HSE06@PBE run on GaAl2AsSb2 (space group P3m1), (11-20) surface, 4.3 Å film finished: calculated band gap = 2.10 eV
GGA-PBEsol run on ordered InP0.5As0.5 (space group P3m1, #156), (11-20)-oriented surface, thickness t = 6.3 Å finished: calculated band gap = 1.08 eV
GGA-PBE run on WMoGe2, (10-10) film, about 8 Å thick finished: calculated band gap = 0.00 eV
HSEsol run on zinc blende AlP finished: calculated band gap = 2.24 eV; vs experiment: band gap 2.45 eV (zincblende, 298 K, indirect)
r²SCAN+D3(BJ) run on ordered PtS0.5Se1.5 (space group P2/m, #10) (remark: doubtful: the gap is so narrow that the bands may be crossed or inverted) finished: calculated band gap = 0.11 eV
HSE06@PBE run on ordered Hf0.5Zr0.5GeO4 (space group Pm, #6) finished: calculated band gap = 5.70 eV
r²SCAN run on Al, (0001) slab, t ≈ 12 Å, outermost Al atoms replaced with Cu finished: calculated band gap = 0.00 eV
PBE+D3(BJ) run on HfSeS (space group P3m1, #156) finished: calculated band gap = 0.59 eV
HSE run on ordered CdSe0.4Te0.6 (space group Cm, #8), (010)-oriented surface, thickness t = 4.6 Å finished: calculated band gap = 2.70 eV; vs experiment: bulk CdSe0.4Te0.6 (alloy): band gap 1.32 eV (minimum of gap versus composition)
HSE run on LiSbTe2 (space group P-421m, #113), (100)-oriented surface, thickness t = 7.3 Å finished: calculated band gap = 1.29 eV
HSE06@PBE run on ZrSSe (space group P3m1), sheet, 3 layers finished: calculated band gap = 1.54 eV; vs experiment: bulk ZrSSe (alloy, P-3m1): band gap 1.32 eV (optical absorption)
rev-vdW-DF2 run on orthorhombic RuTe2, (100)-oriented surface, thickness t = 8.0 Å finished: calculated band gap = 0.00 eV; vs experiment: bulk RuTe2 (phase not stated): band gap 0.25 eV (thermal gap)
GGA-PBEsol run on WGe (space group P213, #198), (001)-oriented surface, thickness t = 5.0 Å finished: calculated band gap = 0.00 eV
r²SCAN run on zinc blende TaC, (110)-oriented surface, thickness t = 8.4 Å finished: calculated band gap = 0.00 eV
HSE06@PBE run on rutile SnO2 (space group P42/mnm, #136) finished: calculated band gap = 2.83 eV; vs experiment: band gap 3.6 eV (bulk)
PBE+SOC run on Te, (001) film, about 10 Å thick, with Se for the outermost Te finished: calculated band gap = 0.00 eV
WC run on PdPt5Ga2 (space group I4/mmm, #139) finished: calculated band gap = 0.00 eV
LDA run on MgSn3O4 (space group I4mm, #107), two-dimensional crystal, layer number N = 1 finished: calculated band gap = 2.52 eV
LDA run on L10 NiZn (space group P4/mmm), (110) surface, 5.8 Å film finished: calculated band gap = 0.00 eV
B3LYP run on wurtzite CdS (space group P63mc, #186) finished: calculated band gap = 2.46 eV; vs experiment: band gap 2.4 eV (295 K)
GGA-PBEsol run on SnSi2S6 (space group C2) finished: calculated band gap = 1.45 eV
PBE0@PBE run on Pb3SnO4 (space group Pm), sheet, 1 layer finished: calculated band gap = 3.93 eV
GGA-PBE run on Hf2TiS6 (space group C2/m) finished: calculated band gap = 0.48 eV
LDA run on VMoN2 (space group P63/mmc, #194), (11-20)-oriented surface, thickness t = 5.6 Å finished: calculated band gap = 0.00 eV
PBE+D3 run on GaAlSb2 (space group R3m), (11-20) surface, 6.5 Å film finished: calculated band gap = 0.00 eV
HSE06@PBE run on ordered Mg0.5Zn0.5I2 (space group P2/m, #10), two-dimensional crystal, layer number N = 1 finished: calculated band gap = 2.94 eV
HSE06@PBE run on rutile-type SiO2, (100)-oriented surface, thickness t = 6.4 Å finished: calculated band gap = 6.49 eV; vs experiment: bulk SiO2 (P42/mnm): optical gap 8.75 eV (single crystal, 290 K, optical absorption threshold)
r²SCAN run on Nb3V (space group Pmma, #51), (100)-oriented surface, thickness t = 6.4 Å finished: calculated band gap = 0.00 eV
rev-vdW-DF2 run on HfTe2 (space group P-3m1, #164), two-dimensional crystal, 3-layer slab finished: calculated band gap = 0.00 eV
GGA-PBE run on MnP-type PtSi, (100)-oriented surface, thickness t = 8.4 Å finished: calculated band gap = 0.00 eV; vs experiment: bulk PtSi (B31, Pnma): band gap 0 eV (a metal, no gap)
HSE06@PBE run on HfO2 (space group Pbca) finished: calculated band gap = 5.79 eV; vs experiment: HfO2 (phase not stated): band gap 5.68 eV (approximate value)
HSE run on rock-salt PbSe (space group Fm-3m), (110) surface, 4.4 Å film finished: calculated band gap = 2.20 eV; vs experiment: bulk PbSe (Fm-3m): band gap 0.28 eV (300 K, direct)